TiNb3Co8 [P-4m2], -1.5% biaxial strain in the (001) plane | PBE | length of lattice vector a: 4.672 angstrom | c-axis length: 6.805 angstrom | calculated density: 8.923 g/cm3 | mean nearest-neighbour (NN) spacing: 2.466 angstrom | smallest first-neighbour distance of titanium: 2.742 angstrom | maximum distance from Ti to its first-shell neighbors: 2.874 angstrom
monoclinic ordered W$_{0.5}$Mo$_{0.5}$Si$_{2}$ [P2, No. 3], +3% biaxial strain in the (001) plane | PBEsol | length of lattice vector a: 4.709 angstrom | b: 8.160 angstrom | c-axis length: 6.468 angstrom | calculated density: 7.859 g/cm3 | mean nearest-neighbour (NN) spacing: 2.540 angstrom | smallest first-neighbour distance of silicon: 2.531 angstrom
NaAuC2N2 [R-3], +1% biaxial strain in the (0001) plane | r2SCAN | length of lattice vector a: 6.541 angstrom | c-axis length: 25.44 angstrom | calculated density: 4.312 g/cm3 | mean nearest-neighbour (NN) spacing: 1.525 angstrom | smallest first-neighbour distance of carbon: 1.168 angstrom | maximum distance from C to its first-shell neighbors: 1.168 angstrom
trigonal PdNiIn$_{3}$ [P3m1, No. 156], -1.5% uniaxial strain along [0001] | PBEsol | length of lattice vector a: 4.459 angstrom | c-axis length: 5.344 angstrom | calculated density: 9.195 g/cm3 | mean nearest-neighbour (NN) spacing: 2.660 angstrom | smallest first-neighbour distance of indium: 2.652 angstrom | maximum distance from In to its first-shell neighbors: 3.289 angstrom
tetragonal IrRh [P4/mmm, No. 123], -2.25% biaxial strain in the (001) plane | PBE | length of lattice vector a: 2.658 angstrom | c-axis length: 3.930 angstrom | calculated density: 17.66 g/cm3 | mean nearest-neighbour (NN) spacing: 2.658 angstrom | smallest first-neighbour distance of iridium: 2.658 angstrom | maximum distance from Ir to its first-shell neighbors: 2.719 angstrom
orthorhombic CoCu$_{2}$Al$_{3}$ [Fmm2, No. 42], at 2.5 GPa | PBEsol | length of lattice vector a: 4.644 angstrom | b: 8.863 angstrom | c-axis length: 7.594 angstrom | calculated density: 5.674 g/cm3 | mean nearest-neighbour (NN) spacing: 2.418 angstrom | smallest first-neighbour distance of cobalt: 2.516 angstrom
triclinic Ga$_{8}$SnGeO$_{16}$ [P-1, No. 2], -2% biaxial strain in the (010) plane | r2SCAN | length of lattice vector a: 5.994 angstrom | b: 6.431 angstrom | c-axis length: 7.884 angstrom | calculated density: 5.777 g/cm3 | mean nearest-neighbour (NN) spacing: 1.858 angstrom | smallest first-neighbour distance of tin: 1.972 angstrom
TeMoO6 [P4/mmm], at 7.5 GPa | PBEsol | length of lattice vector a: 3.744 angstrom | c-axis length: 7.479 angstrom | calculated density: 5.062 g/cm3 | mean nearest-neighbour (NN) spacing: 1.869 angstrom | average distance from the Te site to its 6 nearest neighbors: 1.873 angstrom
wurtzite CdS [P6$_{3}$mc, No. 186] | PBE+D3(BJ) | length of lattice vector a: 4.135 angstrom | c-axis length: 6.739 angstrom | calculated density: 4.808 g/cm3 | mean nearest-neighbour (NN) spacing: 2.529 angstrom | shortest interatomic distance involving Cd: 2.529 angstrom; vs lab value: a = 4.136, c = 6.714 Å, density = 4.83 g/cm³ (hexagonal, 293 K)
tetragonal Cu$_{2}$PbGeS$_{4}$ [I-4, No. 82], -1.2% biaxial strain in the (001) plane | r2SCAN | length of lattice vector a: 5.467 angstrom | c-axis length: 11.55 angstrom | calculated density: 5.148 g/cm3 | mean nearest-neighbour (NN) spacing: 2.346 angstrom | smallest first-neighbour distance of copper: 2.331 angstrom | maximum distance from Cu to its first-shell neighbors: 2.356 angstrom
orthorhombic MnS$_{2}$ [Pnnm, No. 58], -1.5% uniaxial strain along [100] | PBEsol | length of lattice vector a: 4.556 angstrom | b: 5.486 angstrom | c-axis length: 3.210 angstrom | calculated density: 4.927 g/cm3 | mean nearest-neighbour (NN) spacing: 2.204 angstrom | smallest first-neighbour distance of sulfur: 2.204 angstrom; vs lab value: unstrained MnS2 (hauerite, Pa-3): density = 3.46 g/cm³ (specific gravity)
monoclinic AgIn [C2/m, No. 12] | r2SCAN | length of lattice vector a: 4.988 angstrom | b: 3.688 angstrom | c-axis length: 4.860 angstrom | calculated density: 8.764 g/cm3 | mean nearest-neighbour (NN) spacing: 2.850 angstrom | interaxial angle β in the conventional cell: 109.3 deg
Sr2RhO4 [I4/mmm], at 6 GPa | PBE | length of lattice vector a: 3.872 angstrom | c-axis length: 12.55 angstrom | calculated density: 6.038 g/cm3 | mean nearest-neighbour (NN) spacing: 2.099 angstrom; vs lab value: Sr2RhO4 (K2NiF4 type, I4/mmm) at ambient pressure: a = 3.85, c = 12.9 Å (sample not phase-pure, X-ray diffraction)
rhombohedral GaAlPSb [R3m, No. 160], +2% biaxial strain in the (0001) plane | PBE | length of lattice vector a: 4.216 angstrom | c-axis length: 20.21 angstrom | calculated density: 3.995 g/cm3 | mean nearest-neighbour (NN) spacing: 2.486 angstrom | smallest first-neighbour distance of antimony: 2.626 angstrom | maximum distance from Sb to its first-shell neighbors: 2.693 angstrom
orthorhombic MnFeP$_{2}$ [Pmn2$_{1}$, No. 31] | PBEsol | length of lattice vector a: 2.949 angstrom | b: 5.181 angstrom | c-axis length: 5.779 angstrom | calculated density: 6.497 g/cm3 | mean nearest-neighbour (NN) spacing: 2.222 angstrom | smallest first-neighbour distance of manganese: 2.221 angstrom
In2AlGaAs4 [Pm], +1% uniaxial strain along [100] | PBEsol | length of lattice vector a: 7.237 angstrom | b: 4.127 angstrom | c-axis length: 20.41 angstrom | calculated density: 5.115 g/cm3 | mean nearest-neighbour (NN) spacing: 2.501 angstrom | smallest first-neighbour distance of aluminum: 2.456 angstrom